DFT results

ordered Sc0.25Al0.75N (#8) | HSE06 | theoretical band-gap energy: 5.03 eV
MnSr2BaCl8 (#10) | HSE06 | theoretical band-gap energy: 5.35 eV
ordered Hg0.25Cd0.75Br2 (#166) | HSE06 | theoretical band-gap energy: 2.93 eV
UO6Se (#14) | r²SCAN | theoretical band-gap energy: 2.59 eV
HgAu4P10 (#160) | r²SCAN | theoretical band-gap energy: 0.00 eV
Mg7SBr12 (#148) | HSE06 | theoretical band-gap energy: 5.12 eV
CeNa3F7 (#8) | HSE06 | theoretical band-gap energy: 5.12 eV
GdS2H2Cl (#11) | HSE06 | theoretical band-gap energy: 3.34 eV
FeNb2Hf (#63) | r²SCAN | theoretical band-gap energy: 0.00 eV
MgZn3S4 (Pm) | GW (G0W0 from r2SCAN) | theoretical band-gap energy: 4.01 eV [observed: Zn0.75Mg0.25S (alloy, P63mc): band gap = 3.95 eV (film, 300 K, optical transmission)]
PaHgK2I6 (#146) | HSE06 | theoretical band-gap energy: 3.11 eV
Ag3K2Br8 (#12) | r2SCAN+rVV10 | theoretical band-gap energy: 0.00 eV
LaCa3P2N (#71) | HSE06 | theoretical band-gap energy: 1.43 eV
Zn3Ir2Sr3 (#63) | r²SCAN | theoretical band-gap energy: 0.00 eV
VTiInCl6 (#15) | HSE06 | theoretical band-gap energy: 2.15 eV
Ag4CsCl7 (#71) | HSE06 | theoretical band-gap energy: 0.00 eV
AgC4O2Br2 (P21/c) | HSE06 | theoretical band-gap energy: 4.01 eV
CsTlSe2O8 (#148) | HSE06 | theoretical band-gap energy: 3.87 eV
GaOsFeNb (#216) | r²SCAN | theoretical band-gap energy: 0.00 eV
Tl2O (#166) | HSE06 | theoretical band-gap energy: 1.00 eV
Pu2LuO4 (#227) | HSE06 | theoretical band-gap energy: 0.14 eV
AlZnSb2 (#122) | HSE06 | theoretical band-gap energy: 0.00 eV
Cd2K2CsCl7 (#139) | HSE06 | theoretical band-gap energy: 3.93 eV
LiCo(SeO4)2 (C2/m) | HSE06 | theoretical band-gap energy: 2.53 eV
Ga9Fe2 (#14) | HSE06 | theoretical band-gap energy: 0.00 eV
RhRb2Te3O12 (#166) | HSE06 | theoretical band-gap energy: 1.66 eV
FeYBaO4 (#62) | r2SCAN+U | theoretical band-gap energy: 2.61 eV
AuAgP4 (#65) | HSE06 | theoretical band-gap energy: 0.00 eV
ScLiCs2Cl6 (#166) | HSE06 | theoretical band-gap energy: 5.41 eV
UMgI6 (#162) | HSE06 | theoretical band-gap energy: 2.42 eV
dashkovaite (C2H6MgO6) | HSE06 | theoretical band-gap energy: 6.94 eV
Bi2CaO4 (#8) | HSE06 | theoretical band-gap energy: 2.74 eV